Ca₂LaSbO₆ (R3̄, No. 148) was studied in r²SCAN shifted to the HSE06 gap, where its static index of refraction (electronic only) equals 1.87, its high-frequency dielectric constant equals 3.50, its real refractive index (589 nm) equals 1.90, its double refraction at long wavelengths equals 0.037, its birefringence at 589 nm equals 0.039 and its νd equals 43. ε-Bi₂O₃ was studied in DFT (r2SCAN), where its bulk modulus equals 28 GPa. In the lab, Bi2O3 (alpha, monoclinic, P21/c) shows a bulk modulus of 85.4 GPa (powder, 300 K, high-pressure synchrotron XRD).